Simulation summary

compound & symmetry & method & shear modulus [GPa] & Young's modulus [GPa] & experimental value \\
\hline
Cu$_{4}$TiTe$_{4}$ & P$\bar{4}$3m & r2SCAN+rVV10 & 26 & 70 & - \\
B6O & R-3m & r²SCAN & 220 & 504 & shear modulus = 204 GPa, Young's modulus = 484 GPa (polycrystal, 99% dense, pulse-echo ultrasound) \\
SnSe$_{2}$ & Fdd2 & r²SCAN & 7 & 17 & - \\
Ca$_{2}$RhCu$_{3}$ & R$\bar{3}$m & r²SCAN & 37 & 98 & - \\